DFT results

SiTiW (P3m1, #156) was studied in DFT-PBEsol, where its mass per unit volume equals 9.211 g cm⁻³, its ⟨d_NN⟩ equals 2.565 Å, its lattice parameter along the a axis equals 3.059 Å, its unit cell dimension c equals 5.779 Å and its mean distance d_avg of the 6 nearest atoms from the Si site equals 2.584 Å.
Within DFT-PBEsol, Li2CN2 (I4/mmm) is found to have a polycrystalline shear modulus in the Voigt-Reuss-Hill approximation of 15.77 GPa, an aggregate Young's modulus Y (VRH) of 42.94 GPa, a c11 of 63.27 GPa, a c12 of 31.26 GPa and a c13 of 43.68 GPa.
Within DFT (LDA), B3 beryllium selenide is found to have a volume per atom of 16 Å3/atom.
Within DFT-PBEsol, K3AuO (Pm-3m) is found to have a CBM effective mass of 0.34 m0.
Within DFT-PBEsol, CSnTi₂ MAX phase is found to have a resistivity ρ at 300 K of 13 micro-ohm cm.
AgAl₄ (I4/mmm, #139) (with the lattice vectors of CuAl₄) was studied in DFT-PBEsol (remark: doubtful), where its unscreened plasma frequency along c equals 7.139 eV and its c-axis resistivity–mean free path product equals 10.43 10⁻¹⁶ Ω m².
AlGaO₃ (R3m, #160) (+1% equibiaxial strain in (0001)) was studied in PET-OMat-S+D3(BJ) (machine-learned potential), where its volume per atom equals 10 Å3/atom.
MoNb (Pm3̄m, #221) was studied in MS2, where its volume per atom equals 16 Å3/atom.
C₃Si₂Ta (P3m1, #156) was studied in DFT-PBEsol (remark: without LO-TO splitting), where its top zone-centre optical mode equals 785 cm^-1.
Within DFT-PBE, CsI₃Rb₂ (P3̄m1, #164) is found to have a harmonic average of the effective mass of holes over crystal directions of 1.010 m0 and a mixing enthalpy with respect to Pm3̄m CsI and Pm3̄m RbI of 4.084 meV per atom.
In experiments on unstrained SrO (NaCl type, Fm-3m), the smallest direct gap is 5.79 eV (single crystal, 2 K, direct gap at X point). rock-salt strontium monoxide (Fm3̄m, #225) (+1.5% equibiaxial strain in (001)) was studied in HSE06@PBE, where its computed E_g (direct) equals 5.072 eV.
Hf2NbCN2 (I4mm) was studied in DFT-PBEsol (remark: without LO-TO splitting), where its top zone-centre optical mode equals 610 cm^-1.
Measurements on unstrained SiC (P63mc) find a volume of 10.34 Å³/atom (diffraction). 2H-carborundum (P6₃mc, #186) (-1.5% equibiaxial strain in (101̄0)) was studied in EDIP (force field), where its volume per atom equals 10 Å3/atom.
Sb2AlNAs2 (I-4m2) was studied in DFT-r2SCAN, where its mass per unit volume equals 5.069 g cm⁻³, its ⟨d_NN⟩ equals 2.367 Å, its lattice parameter along the a axis equals 4.168 Å, its unit cell dimension c equals 16.38 Å and its mean distance d_avg of the 2 nearest atoms from the Sb site equals 2.262 Å.
Within DFT-PBE, Ge2Si (I41/amd) (+3% biaxial strain in the (001) plane) is found to have a computed E_g (direct) of 0.210 eV.
Within DFT-PBEsol, D022 titanium trialuminide (+1.5% equibiaxial strain in (001)) is found to have a DOS near E_F (about ±0.2 eV) of 0.474 states/eV per atom, an average Fermi velocity of 4.314 10⁵ m/s, a Drude plasma energy ħω_p averaged over directions of 4.128 eV, an ω_p (basal plane) of 4.223 eV, an unscreened plasma frequency along c of 3.933 eV and a ρ_0λ averaged over transport directions of 14.30 10⁻¹⁶ Ω m².
Measurements on unstrained C (Fd-3m) find a volume of 5.67 Å³/atom (diffraction). Within DFT-PBEsol, cubic diamond (carbon) (+0.8% equibiaxial strain in (001)) is found to have a volume per atom of 6 Å3/atom.
Experimentally, unstrained Mg2Si (cubic, Fm-3m) has a band gap of 0.77 eV. Within DFT-HSE06, Mg2Si (Fm-3m) (-3% uniaxial strain along [001]) (remark: doubtful: the step to a band edge, which was taken from another method's bands, may not hold here) is found to have a computed E_g of 0.4 eV.
In the lab, SiO2 (P3121) shows a volume of 12.58 Å³/atom (diffraction). alpha-quartz silicon(IV) oxide (P3₁21, #152) was studied in BKS (force field), where its volume per atom equals 13 Å3/atom.
Within PET-OMAD-S (machine-learned potential), GeLi₂Zn (F4̄3m, #216) is found to have a compression modulus of 51 GPa.
Within PET-OMAD-S (machine-learned potential), BPbTi₃ (Pm3̄m, #221) (remark: without LO-TO splitting) is found to have a top zone-centre optical mode of 665 cm^-1.
In the lab, AlP (F-43m) shows a density of 2.42 g/cm³. Within DFT-PBEsol, wurtzite aluminum monophosphide is found to have a mass per unit volume of 2.351 g cm⁻³, a ⟨d_NN⟩ of 2.367 Å, a lattice parameter along the a axis of 3.862 Å, a unit cell dimension c of 6.340 Å and a mean distance d_avg of the 4 nearest atoms from the Al site of 2.369 Å.
Experiment gives unstrained TiO2 (I41/amd) a volume of 11.17 Å³/atom (diffraction). Within DFT-r2SCAN, anatase titanium(IV) oxide (I4₁/amd, #141) (+1% equibiaxial strain in (001)) is found to have a volume per atom of 12 Å3/atom.
In experiments on unstrained CdTe (F-43m), the volume is 34.01 Å³/atom (diffraction). Within DFT-PBEsol, cadmium(II) telluride (+0.8% [110] uniaxial strain) is found to have a volume per atom of 34 Å3/atom.
Within DFT-PBEsol, hexagonal trilithium phosphide (+1.5% equibiaxial strain in (112̄0)) is found to have a harmonic average of the effective mass of holes over crystal directions of 0.592 m0, a polycrystalline shear modulus in the Voigt-Reuss-Hill approximation of 33.11 GPa, an aggregate Young's modulus Y (VRH) of 76.56 GPa, an energy relative to the unstrained structure of 2.017 meV per atom and a mean in-plane stress (negative in compression) of 1.445 GPa.
ordered Hf₀.₅Ti₀.₅C (I4₁/amd, #141) was studied in DFT-PBEsol, where its c33 equals 535.8 GPa, its c44 equals 166.0 GPa, its VRH Poisson's ratio equals 0.210, its polycrystalline longitudinal sound velocity equals 7.284 km s⁻¹, its transverse elastic wave velocity in the polycrystal equals 4.414 km s⁻¹ and its elastic Debye temperature θ_D equals 650.7 K.
In experiments on unstrained GeTe (rhombohedral, R3m), the highest zone-centre phonon is 140 cm⁻¹ (A1 mode, Raman). Within DFT-PBEsol, alpha-GeTe (R3m) (+1% biaxial strain in the (11-20) plane) (remark: without LO-TO splitting) is found to have a top zone-centre optical mode of 127 cm^-1.
Measurements on ZnO (P63mc) at ambient pressure find a volume of 11.90 Å³/atom (293 K, diffraction). Within DFT-r2SCAN, ZnO (F-43m) (at 6 GPa) is found to have a volume per atom of 11 Å3/atom.
B2 GaRu (with the lattice vectors of RuAl) was studied in PET-OMAD-S (machine-learned potential), where its polycrystalline shear modulus in the Voigt-Reuss-Hill approximation equals 94.39 GPa, its aggregate Young's modulus Y (VRH) equals 247.9 GPa, its c11 equals 314.9 GPa, its c12 equals 174.1 GPa, its c44 equals 114.9 GPa and its VRH Poisson's ratio equals 0.313.
AlCu₆Rh (P6̄m2, #187) was studied in MACE-MPA-0 (machine-learned potential), where its formation energy per atom equals -0.1 eV/atom.
Within DFT-PBE, MoW₂ (P3̄m1, #164) is found to have a DOS near E_F (about ±0.2 eV) of 0.503 states/eV per atom, an average Fermi velocity of 7.685 10⁵ m/s, a Drude plasma energy ħω_p averaged over directions of 7.746 eV, an ω_p (basal plane) of 7.686 eV, an unscreened plasma frequency along c of 7.864 eV and a ρ_0λ averaged over transport directions of 7.577 10⁻¹⁶ Ω m².
As measured, Rb (Im-3m) at ambient pressure has a volume of 87.10 Å³/atom (5 K, diffraction). elemental rubidium (Im3̄m, #229) (at 4 GPa) was studied in DFT-PBEsol, where its volume per atom equals 51 Å3/atom.